DFT results

Task: estimate the PET-OMAD-S+D3(BJ) (machine-learned potential) result for Sn₃S₂Se₄ in P3m1, trigonal (remark: doubtful: it relaxed to a cell whose proportions differ from the given one's by over 8%).
Answer: lowest optical phonon at the zone centre (negative if imaginary) 31.31 cm⁻¹

Task: estimate the WC result for Cs₂Cd₂Cl₃I₃ in P-4m2, tetragonal.
Answer: calculated smallest direct gap 0.554 eV

Task: estimate the DFT (PBEsol) result for Li₆PBi in P-6m2, hexagonal (-0.75% (0001) biaxial strain) (remark: without LO-TO splitting).
Answer: top optical phonon 492 cm-1

Q: What does DFT (PBE) give for alpha-zirconium in P6₃/mmc, hexagonal (+1% strain applied along the [11-20] axis)?
A: The density of states within about 0.2 eV of the Fermi level is 1.032 states/eV per atom, the mean Fermi velocity is 3.247 10⁵ m/s, the energy relative to the unstrained cell is 0.647 meV/atom and the uniaxial stress, positive in tension is 0.958 GPa.

Task: estimate the r2SCAN meta-GGA result for lithium metasilicate (Li₂SiO₃) in Cmc2₁, orthorhombic (-1.2% (001) biaxial strain).
Answer: lattice constant a 9.247 Å, lattice constant b 5.294 Å, lattice constant c 4.690 Å, density 2.603 g/cm³, mean distance to the nearest neighbour 1.711 Å and shortest distance from O to its first shell of neighbours 1.593 Å
In experiments on Li2SiO3 (Cmc21), a = 9.36, b = 5.395, c = 4.675 Å (diffraction, on the paper's own axes). In experiments on unstrained Li2SiO3 (Cmc21), the density is 2.48 g/cm³.

Task: estimate the DFT-LDA result for V₄Zn₅ in I4/mmm, tetragonal (+0.8% (001) biaxial strain).
Answer: density of states within about 0.2 eV of the Fermi level 0.626 states/eV per atom, energy relative to the unstrained cell 0.552 meV/atom and mean in-plane stress, positive in tension 1.343 GPa

Q: What does mBJ give for LiGeNO in Pca21?
A: The calculated band gap is 5.0 eV.

Q: What does HSE06@PBE give for Al3GaSb2As2 in Cmm2 (+1.2% biaxial strain in the (001) plane)?
A: The calculated band gap is 1.0 eV.

Task: estimate the PET-MAD-S 1.6 (machine-learned potential) result for TaW₆ in I4/mmm, tetragonal (-1.5% (001) biaxial strain).
Answer: energy relative to the unstrained cell 9.521 meV/atom and mean in-plane stress, positive in tension -6.449 GPa

Q: What does DFT (PBEsol) give for scandium monotelluride (ScTe) in Fm-3m, cubic?
A: The volume is 24 Å³/atom.
In experiments on ScTe (P63/mmc), the volume is 24.71 Å³/atom (293 K, diffraction).

Q: What does DFT (PBE) give for PbZn₃S₄ in R3m, rhombohedral (using the PbCd₃S₄ cell parameters)?
A: The hole mass (harmonic mean over directions) is 0.616 m_e.

Q: What does rev-vdW-DF2 give for HfPtTe₄ in P2/m, monoclinic?
A: The volume is 28 Å³/atom.